{"compound": "CaAgBiF6", "space_group": "P42nm, No. 102", "method": "r2SCAN meta-GGA", "powder d_eff [pm/V]": 0.55, "d_max for E(2ω) ∥ E(ω) [pm/V]": 1.28, "Miller's delta [pm/V]": 0.152}
{"compound": "orthorhombic PbCl2", "measured": "volume 25.91 Å³/atom (diffraction)", "method": "r2SCAN+rVV10", "V/N [A^3/atom]": 25.8}